DFT results

compound & symmetry & theory & remark & highest phonon wavenumber at q = 0 (without LO–TO splitting) [1/cm] & expt. \\
\hline
hafnium disulfide (HfS$_{2}$) & #227 & rVV10 & without LO-TO splitting & 324 & HfS2 (P-3m1): highest zone-centre phonon = 336 cm⁻¹ (single crystal, Raman scattering) \\